Computed values

## CeY$_2$In$_3$Te$_6$ [C2/m, no. 12]
r2SCAN+rVV10 results
formation energy from the elements: -1.14 eV atom⁻¹

## Cs$_3$As$_2$ [C2/c, no. 15]
r2SCAN+rVV10 results
formation energy from the elements: -0.59 eV atom⁻¹

## Cs2YPuO6 [Fm-3m]
r²SCAN results
formation energy from the elements: -2.64 eV atom⁻¹

## Zr$_2$MnIr$_4$Si$_3$ [P$\bar{4}$m2, no. 115]
r²SCAN results
formation energy from the elements: -0.92 eV atom⁻¹

## SrEuW$_4$O$_{12}$ [Pmm2, no. 25]
r2SCAN+U results
formation energy from the elements: -2.47 eV atom⁻¹

## YRh$_2$ [Fd$\bar{3}$m, no. 227]
r²SCAN results
formation energy from the elements: -0.77 eV atom⁻¹
experiment: formation enthalpy -196 kJ/mol (by direct-synthesis calorimetry)

## Ca$_2$PdSi$_2$ [P4/mbm, no. 127]
r²SCAN results
formation energy from the elements: -0.65 eV atom⁻¹

## Zr$_5$Sb$_4$ [P6$_3$/mcm, no. 193]
r²SCAN results
formation energy from the elements: -0.78 eV atom⁻¹

## CrMnGa [I4mm, no. 107]
r²SCAN results
formation energy from the elements: -0.11 eV atom⁻¹

## ZrTiCS [P$\bar{3}$m1, no. 164]
r²SCAN results
formation energy from the elements: -1.45 eV atom⁻¹

## LiLaGe [P$\bar{6}$2m, no. 189]
r²SCAN results
formation energy from the elements: -0.78 eV atom⁻¹

## C$_{19}$H$_{17}$Cl$_2$PPd [P$\bar{1}$, no. 2]
r2SCAN+rVV10 results
formation energy from the elements: -0.08 eV atom⁻¹

## Sc3Sn4 [Cmcm]
r²SCAN results
formation energy from the elements: -0.53 eV atom⁻¹

## TaNbAu$_4$ [Cmmm, no. 65]
r²SCAN results
formation energy from the elements: -0.12 eV atom⁻¹

## SrPtAl [P4/nmm]
r²SCAN results
formation energy from the elements: -0.95 eV atom⁻¹

## ScCoRuIn [F$\bar{4}$3m, no. 216]
r²SCAN results
formation energy from the elements: -0.26 eV atom⁻¹

## BaIr2Ga2 [I4/mmm]
r²SCAN results
formation energy from the elements: -0.58 eV atom⁻¹

## KMg(NH)(NH$_2$) [Pnma, no. 62]
r²SCAN results
formation energy from the elements: -0.58 eV atom⁻¹

## Ba$_6$Sb$_3$O [Cmc2$_1$, no. 36]
r2SCAN+rVV10 results
formation energy from the elements: -1.49 eV atom⁻¹

## Sc$_2$TeS$_2$ [Immm, no. 71]
r2SCAN+rVV10 results
formation energy from the elements: -1.93 eV atom⁻¹

## YZrTaN$_3$ [P2$_1$/m, no. 11]
r²SCAN results
formation energy from the elements: -1.72 eV atom⁻¹

## Ag$_2$MnAsSe$_4$ [I$\bar{4}$, no. 82]
r2SCAN+rVV10 results
formation energy from the elements: -0.24 eV atom⁻¹

## Cu$_6$Zn$_2$Sn [C2/m, no. 12]
r²SCAN results
formation energy from the elements: 0.01 eV atom⁻¹

## TaRu$_3$ [Pm$\bar{3}$m, no. 221]
r²SCAN results
formation energy from the elements: -0.20 eV atom⁻¹